crystal; space group; system; functional; remark; result; measured
AlGaO3; R32, No. 155; at 7.5 GPa; PET-OMAD-S (machine-learned potential); -; volume 8.9 Å³/atom; -
MgZn2CdO4; Pm; -; PBEsol; -; theoretical smallest direct gap 0.729 eV; -
InN2Sc; P3m1, No. 156; ordered, space group P3m1, 38% unlike pairs; r²SCAN; -; volume 14.9 Å³/atom; -
zinc-blende AlAs; -; ε_biax = -0.75% in the (001) plane; PET-OMat-S+D3(BJ) (machine-learned potential); -; volume 22.6 Å³/atom; unstrained AlAs (F-43m): volume 22.67 Å³/atom (diffraction)
Ag2Au3; P-3m1, No. 164; -; SevenNet-0 (machine-learned potential); -; bulk modulus 94 GPa; -
Al2Co; P-3m1, No. 164; at 2 GPa; LDA; -; net moment 0.06 μB/atom; -
GeRu; Pm-3m, No. 221; [001] axis strained by +2.4%, remaining dimensions unchanged; PET-OMat-S (machine-learned potential); -; "energy relative to the unstrained cell 8.931 meV/atom; uniaxial stress, positive in tension 8.227 GPa"; -
MoSe4Sn; P2/m, No. 10; -; rev-vdW-DF2; -; "lattice constant a 5.726 Å; lattice constant b 3.561 Å; lattice constant c 6.918 Å; density 6.254 g/cm³; mean distance to the nearest neighbour 2.580 Å; β of the conventional cell 92.97 °"; -
perovskite CoF3K; Pm-3m, No. 221; -; PBE; not the ground state; "density 3.735 g/cm³; mean distance to the nearest neighbour 2.220 Å; lattice constant a 4.100 Å; mean distance from the Co site to its 6 nearest neighbours 2.050 Å"; density 3.82 g/cm³ (perovskite), a = 4.069 Å (cubic perovskite, single crystal, 293 K, X-ray diffraction)
beta′-NbRu; -; -; PBEsol; doubtful: the k-mesh, or the interpolation on it, may be too coarse; "lattice constant a 3.041 Å; lattice constant c 3.348 Å"; a = 3.106 Å (β' martensite, tetragonal, intermediate-temperature phase)
Ba2CaO9Sn3; Amm2, No. 38; -; PBE; doubtful; theoretical band gap 0.80 eV; -
BN3Sc2; P-3m1, No. 164; -; r²SCAN; -; hole mass (harmonic mean over directions) 0.452 m_e; -